Sc5AsSe5 (No. 12) by MACE-MPA-0 (machine-learned potential) → formation energy from the elements -1.7 eV per atom
Sc2SbTe (No. 166) by PET-MAD-S 1.6 (machine-learned potential) → formation energy from the elements -1.3 eV per atom
Ti2Pt2InSb (No. 122) by PET-OMat-S+D3(BJ) (machine-learned potential) → formation energy from the elements -0.7 eV per atom
Fe3NiGa12 (No. 38) by LDA (remark: doubtful: it includes the strain energy of another functional's geometry) → formation energy from the elements -0.3 eV per atom
HfZr2 (P6/mmm) by r2SCAN+SOC → formation energy from the elements 0.0 eV per atom
Ba2NiF6 (No. 164) by GGA-PBEsol → formation energy from the elements -3.2 eV per atom
PdNiAuIn2 (No. 156) by GGA-PBEsol → formation energy from the elements -0.3 eV per atom
Re2SeTe3 (No. 2), freestanding sheet, 1L by rVV10 → formation energy from the elements 0.0 eV per atom
LaYCoIn (No. 36) by GGA-PBEsol → formation energy from the elements -0.3 eV per atom
In2Se5 (No. 12) by SevenNet-l3i5+D3(BJ) (machine-learned potential) → formation energy from the elements -0.3 eV per atom
CsCl-type ScIr by GGA-PBEsol → formation energy from the elements -1.0 eV per atom [measured: formation enthalpy -180 kJ/mol (give or take 0.031, by direct synthesis calorimetry)]
CuSbTe (Pnma) by GGA-PBEsol → formation energy from the elements 0.0 eV per atom
Au3InAl (No. 11) by r2SCAN-L (remark: doubtful: it includes the strain energy of another functional's geometry) → formation energy from the elements -0.2 eV per atom
SrInGaO4 (Imma) by MACE-MPA-0 (machine-learned potential) → formation energy from the elements -2.1 eV per atom
InGaNAs (P3m1) by r²SCAN → formation energy from the elements -0.2 eV per atom
PdNi2 (No. 71) by MACE-MPA-0 (machine-learned potential) → formation energy from the elements 0.0 eV per atom
BaAgHgGa3 (No. 194) by GGA-PBEsol → formation energy from the elements -0.3 eV per atom
CrSb3S8 (No. 166), freestanding sheet, 1L by r²SCAN (remark: doubtful: it includes the strain energy of another functional's geometry) → formation energy from the elements -0.4 eV per atom
Pd4MnPt5Ni4 (No. 38) by MACE-MPA-0 (machine-learned potential) → formation energy from the elements -0.1 eV per atom
Ta4Pb4SeS7 (No. 8) by GGA-PBEsol → formation energy from the elements -0.9 eV per atom
Sn4GeS5Se5 (Cm) by LDA (remark: doubtful: it includes the strain energy of another functional's geometry) → formation energy from the elements -0.4 eV per atom
Ca4TeSF4 (No. 65) by rSCAN (remark: doubtful: it includes the strain energy of another functional's geometry) → formation energy from the elements -3.3 eV per atom
NaSrLaF6 (P3) by SevenNet-0 (machine-learned potential) → formation energy from the elements -3.8 eV per atom
In3Ga5Al2P6As4 (No. 5) by GGA-PBEsol (remark: doubtful: it relaxed to a cell whose proportions differ from the given one's by over 8%) → formation energy from the elements -0.3 eV per atom
KTlCl4 (No. 88) by PET-OMAD-S (machine-learned potential) → formation energy from the elements -1.2 eV per atom
ZrMn6Ge6 (No. 191) by PET-OMat-S (machine-learned potential) → formation energy from the elements -0.3 eV per atom
RuCo2Pt2Al5 (Amm2) by PET-OMat-S (machine-learned potential) → formation energy from the elements -0.8 eV per atom
AgNCO (No. 11) by LDA (remark: doubtful: it includes the strain energy of another functional's geometry) → formation energy from the elements -0.3 eV per atom [measured: formation enthalpy -95.4 kJ/mol (compiled standard thermodynamic table)]
In2Ga3AlP4Sb2 (No. 8) by GGA-PBEsol → formation energy from the elements -0.2 eV per atom
Ti3VS8 (No. 71) by LDA (remark: doubtful: it includes the strain energy of another functional's geometry) → formation energy from the elements -1.2 eV per atom
CdHgSe2 (No. 8) by rev-vdW-DF2 (remark: doubtful: it includes the strain energy of another functional's geometry) → formation energy from the elements -0.3 eV per atom
Hf3S2SeTe3 (No. 8), freestanding sheet, 1L by rev-vdW-DF2 (remark: doubtful: it includes the strain energy of another functional's geometry) → formation energy from the elements -1.2 eV per atom